compound  space group  case  functional  remark  result  lab value
Al1 In5 P6  Cm, monoclinic  +1.5% axial strain in the [001] direction  r²SCAN  -  electron effective mass m* 0.10 m_0  -
In4 S1 Se2 Te1  P3m1, trigonal  -  PET-MAD-S 1.6+D3(BJ) (machine-learned potential)  -  cell volume per atom 30 Å³ per atom  -
InGaN2  P3m1  +1.5% uniaxial strain along [1-100]  PET-MAD-S 1.6 (machine-learned potential)  -  cell volume per atom 14 Å³ per atom  -
Na2MoO4  Fd-3m  -0.5% uniaxial strain along [001]  r²SCAN  -  density 3.680 g cm⁻³; mean NN distance 1.943 Å; minimum first-shell distance around Na 2.367 Å; longest center-to-vertex distance in the Na coordination polyhedron 2.384 Å; avg. transverse strain ε$_{T}$ 0.116 %  unstrained Na2MoO4 (cubic, H1_1 type, Fd-3m): density 3.6 g/cm³
Br1 I2 K3  P4/mmm, tetragonal  -  PBEsol  without LO-TO splitting  highest Γ-point phonon frequency 136 cm⁻¹  -
Mn3 S2 Te1  P3m1, trigonal  -  r²SCAN  not the ground state  density of electronic states g(E) within roughly 0.2 eV on either side of the Fermi level 0.162 states/eV per atom; spin polarisation near the Fermi level -40.87 %; largest local magnetic moment (spin contribution) 4.344 μ_B  -
Al4NPAs2  Cm  -  r²SCAN+rVV10  -  electron effective mass m* 0.23 m_0  -
Ge3 N8 Pb1 Si2  C2, monoclinic  -  PBEsol  -  harmonic average of the effective mass of holes over crystal directions 1.311 m_0  -
Mg2Zn3O5  Imm2  -0.75% biaxial strain in the (001) plane  PBEsol  -  longest center-to-vertex distance in the Mg coordination polyhedron 1.969 Å; ε$_{zz}$ (z normal to the (001) plane) 1.159 %  -
As1 Fe4  Pm$\bar{3}$m, cubic  -  PET-OMat-S (machine-learned potential)  -  cell volume per atom 16 Å³ per atom  -
As4 I3 P3  -  2D sheet, ε$_{biax}$ = +2% in plane  PBE  doubtful  E$_{vac}$ − E$_{VBM}$ 5.4 eV  -
Ba3HfTi2O9  P4mm  -1% uniaxial strain along [001]  PBE  -  avg. transverse strain ε$_{T}$ 0.250 %  -
Cu2 Ge1 O6 Sn1  R3, rhombohedral  -  PBE  -  E$_{f}$ -1.1 eV atom⁻¹  -
Ti2TaRu3  P4/mmm  -  PBE  doubtful: it includes the strain energy of another functional's geometry  E$_{f}$ -0.6 eV atom⁻¹  -
Ge1 Mg1 N2  R3m, rhombohedral  ε$_{biax}$ = +1.5% in the (0001) plane, all other strains zero  WC  doubtful: the gap is so narrow that the bands may be crossed or inverted  computed band gap 0.1 eV  Ge1 Mg1 N2 (Pna21): band gap 4.28 eV (film, optical transmittance)
ScRuGe2  Fm-3m  -  r²SCAN  -  cell volume per atom 16 Å³ per atom  -